formula & symmetry & theory & remark & total magnetic moment per atom [μB/atom] & measured \\
\hline
ZrVTe4 & P21/m & r2SCAN+rVV10 & - & 0.00 & - \\
CuFeO2 & R-3 & HSE06 & the magnetic order is undecided & 0.00 & CuFeO2 (delafossite, rhombohedral, R-3m): saturation moment per atom 1.25 μB (powder, in a saturating field, 8 K, pulsed-field magnetization) \\